[DFT-r2SCAN] monoclinic Ti3CuBi2Sr2O12 (C2): G = 40 GPa, Young's modulus E = 108 GPa
[r2SCAN+rVV10] orthorhombic Nb2MgO4 (Pnnm), (100) facet: ionization potential (IP) = 2.7 eV
[DFT-r2SCAN] NaScSi (P4/nmm), (001) surface: specific surface energy = 0.3 J/m^2
[DFT-r2SCAN] monoclinic NaB5C10N5 (Cm): V/N = 10 Å³ per atom
[DFT-r2SCAN] triclinic SnNaKSi3As6 (P-1): G = 18 GPa, Young's modulus E = 45 GPa
[Boltzmann equation in r2SCAN+U] Mg2Ni3O8 (C2/m): off-diagonal share of the phonon thermal conductivity at room temperature in an r2SCAN+U BTE calculation = 1.38 %, r2SCAN+U Boltzmann-transport phonon thermal conductivity anisotropy factor (highest/lowest direction) at room temperature = 1.92, smallest principal value of the lattice thermal conductivity tensor at room temperature from the Boltzmann transport equation with r²SCAN+U = 15.69 W/m-K, average frequency-normalised phonon broadening at room temperature from r2SCAN+U Boltzmann transport calculations = 0.77 %, average lattice thermal conductivity at room temperature from the Boltzmann transport equation with r2SCAN+U = 25.15 W/m-K
[DFT-HSE06] rhombohedral MoO2Cl2 (R32): calculated minimum direct band gap = 3.47 eV, calculated electronic band gap Eg with SOC included = 3.39 eV
[Ziman's formula (on r2SCAN's electron-phonon coupling, with PBEsol's spin-orbit correction)] rhombohedral Th2Ca2N3 (R-3m), spin-orbit: if heavy: temperature coefficient of the phonon-limited resistivity at room temperature (r2SCAN, with any spin-orbit correction) = 0.384 % per K
[DFT-r2SCAN] monoclinic LuHO (P21/c), (11-1) facet: specific surface energy = 0.9 J/m^2
[r2SCAN, with independent particles] Pd5Ga2O8 (C2/m): extinction coefficient κ of the film at a wavelength of 193 nm = 1.37, optical constant n of the film at a wavelength of 193 nm = 2.03
[DFT-r2SCAN] α-VNaO2: bulk modulus K = 128 GPa
[anisotropic Eliashberg theory in r2SCAN] tetragonal Ni2BaP2 (I4/mmm), spin-orbit: if heavy: r2SCAN superconducting critical temperature from the anisotropic Eliashberg equations with any spin–orbit coupling (SOC) correction applied = 3.7 K
[DFT-r2SCAN] Ni2MnS3 (P63/mmc): G = 53 GPa, Young's modulus E = 135 GPa
[r2SCAN+rVV10] ScOBr (Pnma): G = 18 GPa, Young's modulus E = 45 GPa
[Boltzmann equation in r2SCAN+U, with Al's mass set to 58.9] monoclinic Al2MnNiAg4O8 (P2/m), temperature: 300, mass of: Al, mass: 58.9 (remark: without scattering by spins): r2SCAN+U Boltzmann-transport lattice thermal conductivity κ_lat at room temperature, averaged over x, y and z, with the mass of one element artificially changed = 24.29 W/m-K, phonon thermal conductivity κph in the best heat-conducting direction at room temperature with the mass of one atomic species altered (Boltzmann transport, r2SCAN with a Hubbard U correction) = 27.94 W/m-K, κ_lat along the lowest-conductivity axis (T = 300 K, BTE, r²SCAN+U, mass of one atomic species changed) = 18.82 W/m-K, ratio of highest to lowest directional lattice thermal conductivity at room temperature from the Boltzmann transport equation with r2SCAN+U and a modified atomic mass for one element = 1.48, isotopically pure κ_lat at room temperature (orientational average, phonon BTE, r²SCAN+U, mass substitution on one element) = 24.72 W/m-K, a-axis lattice thermal conductivity at room temperature (BTE, r2SCAN+U, atomic mass of one element modified) = 19.56 W/m-K
[DFT-PBEsol] orthorhombic PdMg5Yb (Cmcm): calculated band-gap energy = 0.0 eV
[r2SCAN+U+rVV10] monoclinic V2O5 (C2/m): V/N = 12 Å³ per atom [lab value: volume = 12.42 Å³/atom (diffraction)]
[r2SCAN+rVV10] orthorhombic AlScMg12Li2O16 (Pmmm): V/N = 9 Å³ per atom
[DFT-r2SCAN] Co2Al2Si (P-3m1), (11-20) surface, no spin: vacuum work function = 4.8 eV
[r2SCAN+U] hexagonal Ti2Zr7O9 (P-62m): bulk modulus K = 216 GPa
[DFT-r2SCAN] Hf4TaNbAl2 (Amm2): magnetization M = 0.0 Bohr magnetons per atom
[G0W0 with spin-orbit coupling] Ga2GeTe (I-42d): calculated band-gap energy = 1.0 eV
[r2SCAN+rVV10] trigonal Mo2Ti (P-3m1), (12-31) facet: specific surface energy = 3.1 J/m^2
[DFT-r2SCAN] monoclinic Sc3LuLi4C2O4 (C2/m): G = 102 GPa, Young's modulus E = 244 GPa